Simulation summary

## cubic TiFe2Zn (Fm-3m), kelvin: 600
PBEsol+DMFT at 600 K, paramagnetic results
paramagnet's gap by DMFT: 0.0 eV
mass enhancement by DMFT: 1.9
electronic heat capacity coefficient γ by DMFT, per formula unit: 44.9 mJ/(mol K²)
paramagnet's largest lasting local moment along one axis by DMFT: 0.9 μB
largest instantaneous local moment along one axis by DMFT: 1.90 μB

## perovskite RbPdF3, double counting: following, kelvin: 600
PBEsol+DMFT at 600 K, paramagnetic results
paramagnet's gap by DMFT: 3.5 eV
paramagnet's largest lasting local moment along one axis by DMFT: 1.8 μB

## KNaTi2O4 (R-3m), double counting: following, kelvin: 600
PBEsol+DMFT at 600 K, paramagnetic results
paramagnet's gap by DMFT: 0.0 eV
mass enhancement by DMFT: 1.9
electronic heat capacity coefficient γ by DMFT, per formula unit: 24.3 mJ/(mol K²)
paramagnet's largest lasting local moment along one axis by DMFT: 0.5 μB
largest instantaneous local moment along one axis by DMFT: 1.35 μB

## rhombohedral Sc2Fe3Co (R-3m), double counting: fixed, kelvin: 600
PBEsol+DMFT at 600 K with a fixed double counting, paramagnetic results
paramagnet's gap by DMFT: 0.0 eV
mass enhancement by DMFT: 2.3
electronic heat capacity coefficient γ by DMFT, per formula unit: 60.5 mJ/(mol K²)
paramagnet's largest lasting local moment along one axis by DMFT: 1.1 μB
largest instantaneous local moment along one axis by DMFT: 2.09 μB

## O3-NaCrO2, double counting: following, kelvin: 1200
PBEsol+DMFT at 1200 K, paramagnetic results
paramagnet's gap by DMFT: 3.0 eV
paramagnet's largest lasting local moment along one axis by DMFT: 2.9 μB
largest instantaneous local moment along one axis by DMFT: 3.06 μB

## SrVHO2 (P4/mmm), double counting: following, kelvin: 600
PBEsol+DMFT at 600 K, paramagnetic results
paramagnet's gap by DMFT: 0.0 eV
mass enhancement by DMFT: 5.4
electronic heat capacity coefficient γ by DMFT, per formula unit: 29.3 mJ/(mol K²)
paramagnet's largest lasting local moment along one axis by DMFT: 1.8 μB
largest instantaneous local moment along one axis by DMFT: 2.19 μB

## rhombohedral TiMn2 (R-3m), double counting: fixed, kelvin: 600
PBEsol+DMFT at 600 K with a fixed double counting, paramagnetic results
paramagnet's gap by DMFT: 0.0 eV
mass enhancement by DMFT: 1.9
electronic heat capacity coefficient γ by DMFT, per formula unit: 28.2 mJ/(mol K²)
paramagnet's largest lasting local moment along one axis by DMFT: 1.0 μB
largest instantaneous local moment along one axis by DMFT: 2.29 μB

## Ti2Co4CdSn (R-3m), double counting: fixed, kelvin: 600
PBEsol+DMFT at 600 K with a fixed double counting, paramagnetic results
paramagnet's gap by DMFT: 0.0 eV
mass enhancement by DMFT: 1.8
electronic heat capacity coefficient γ by DMFT, per formula unit: 51.6 mJ/(mol K²)
paramagnet's largest lasting local moment along one axis by DMFT: 0.5 μB
largest instantaneous local moment along one axis by DMFT: 1.61 μB

## cubic TaMnCo2 (Fm-3m), double counting: fixed, kelvin: 600
PBEsol+DMFT at 600 K with a fixed double counting, paramagnetic results
paramagnet's gap by DMFT: 0.0 eV
paramagnet's largest lasting local moment along one axis by DMFT: 3.5 μB
largest instantaneous local moment along one axis by DMFT: 3.69 μB

## monoclinic MnO(OH) (Cm), double counting: following, kelvin: 600
PBEsol+DMFT at 600 K, paramagnetic results
paramagnet's gap by DMFT: 2.1 eV
paramagnet's largest lasting local moment along one axis by DMFT: 3.9 μB
largest instantaneous local moment along one axis by DMFT: 3.99 μB

## rhombohedral Mg2AlCr3O8 (R-3m), double counting: following, kelvin: 1200
PBEsol+DMFT at 1200 K, paramagnetic results
paramagnet's gap by DMFT: 3.1 eV
paramagnet's largest lasting local moment along one axis by DMFT: 2.9 μB
largest instantaneous local moment along one axis by DMFT: 3.07 μB

## orthorhombic VCrAs2 (Pnnm), double counting: fixed, kelvin: 600
PBEsol+DMFT at 600 K with a fixed double counting, paramagnetic results
paramagnet's gap by DMFT: 0.0 eV
lasting local moment by DMFT: 2.7 μB
instantaneous local moment by DMFT: 3.14 μB

## Ti3O5 (C2/m), double counting: fixed, kelvin: 600
PBEsol+DMFT at 600 K with a fixed double counting, paramagnetic results
paramagnet's gap by DMFT: 0.0 eV
mass enhancement by DMFT: 1.3
electronic heat capacity coefficient γ by DMFT, per formula unit: 9.5 mJ/(mol K²)
paramagnet's largest lasting local moment along one axis by DMFT: 0.1 μB
largest instantaneous local moment along one axis by DMFT: 1.32 μB

## orthorhombic LuFe2SiC (Cmcm), double counting: fixed, kelvin: 600
PBEsol+DMFT at 600 K with a fixed double counting, paramagnetic results
paramagnet's gap by DMFT: 0.0 eV
mass enhancement by DMFT: 1.7
electronic heat capacity coefficient γ by DMFT, per formula unit: 23.3 mJ/(mol K²)
paramagnet's largest lasting local moment along one axis by DMFT: 0.6 μB
largest instantaneous local moment along one axis by DMFT: 1.81 μB

## L10 Ni2FeGa (I4/mmm), double counting: fixed, kelvin: 600
PBEsol+DMFT at 600 K with a fixed double counting, paramagnetic results
paramagnet's gap by DMFT: 0.0 eV
paramagnet's largest lasting local moment along one axis by DMFT: 2.4 μB
largest instantaneous local moment along one axis by DMFT: 2.66 μB

## cubic CoNi3H (Pm-3m), double counting: fixed, kelvin: 600
PBEsol+DMFT at 600 K with a fixed double counting, paramagnetic results
paramagnet's gap by DMFT: 0.0 eV
paramagnet's largest lasting local moment along one axis by DMFT: 1.6 μB
largest instantaneous local moment along one axis by DMFT: 1.86 μB

## tetragonal TlBaLaCuO5 (P4/nmm), double counting: following, kelvin: 600
PBEsol+DMFT at 600 K, paramagnetic results
paramagnet's gap by DMFT: 0.0 eV
mass enhancement by DMFT: 3.2
electronic heat capacity coefficient γ by DMFT, per formula unit: 8.7 mJ/(mol K²)
paramagnet's largest lasting local moment along one axis by DMFT: 0.4 μB
largest instantaneous local moment along one axis by DMFT: 0.85 μB

## tetragonal KCuNiF6 (P4_2/mmc), double counting: following, kelvin: 600
PBEsol+DMFT at 600 K, paramagnetic results
paramagnet's gap by DMFT: 5.3 eV
paramagnet's largest lasting local moment along one axis by DMFT: 1.9 μB
largest instantaneous local moment along one axis by DMFT: 1.92 μB

## NiAs-type VP, u: 7.3, j: 0.96, double counting: fixed, kelvin: 600
PBEsol+DMFT at 600 K with U = 7.3 eV, J = 0.96 eV and a fixed double counting, paramagnetic results
paramagnet's gap by DMFT: 0.0 eV
mass enhancement by DMFT: 2.6
electronic heat capacity coefficient γ by DMFT, per formula unit: 9.5 mJ/(mol K²)
paramagnet's largest lasting local moment along one axis by DMFT: 1.0 μB
largest instantaneous local moment along one axis by DMFT: 2.26 μB

## monoclinic Rb2CrO3 (C2/c), double counting: following, kelvin: 600
PBEsol+DMFT at 600 K, paramagnetic results
paramagnet's gap by DMFT: 1.2 eV
paramagnet's largest lasting local moment along one axis by DMFT: 2.0 μB
largest instantaneous local moment along one axis by DMFT: 2.32 μB

## RbCo4O8 (I4/m), u: 8.2, double counting: following, kelvin: 600
PBEsol+DMFT at 600 K with U = 8.2 eV, paramagnetic results
paramagnet's gap by DMFT: 0.0 eV
mass enhancement by DMFT: 1.8
electronic heat capacity coefficient γ by DMFT, per formula unit: 96.8 mJ/(mol K²)
paramagnet's largest lasting local moment along one axis by DMFT: 0.5 μB
largest instantaneous local moment along one axis by DMFT: 1.46 μB

## LaMnO3 (Pnma), double counting: following, kelvin: 600
PBEsol+DMFT at 600 K, paramagnetic results
paramagnet's gap by DMFT: 0.0 eV
paramagnet's largest lasting local moment along one axis by DMFT: 3.9 μB
largest instantaneous local moment along one axis by DMFT: 4.00 μB
experimental value: LaMnO3 (Pnma): optical gap = 1.5 eV (roughly, the onset of absorption, between 10 and 300 K, by reflectance and Kramers–Kronig analysis, on a twinned crystal)

## VCrRh6 (P4/mmm), double counting: fixed, kelvin: 600
PBEsol+DMFT at 600 K with a fixed double counting, paramagnetic results
paramagnet's gap by DMFT: 0.0 eV
lasting local moment by DMFT: 2.2 μB
instantaneous local moment by DMFT: 2.92 μB

## orthorhombic ZrMn2Pt3Sb3 (Imm2), double counting: fixed, kelvin: 600
PBEsol+DMFT at 600 K with a fixed double counting, paramagnetic results
paramagnet's gap by DMFT: 0.0 eV
paramagnet's largest lasting local moment along one axis by DMFT: 4.1 μB
largest instantaneous local moment along one axis by DMFT: 4.15 μB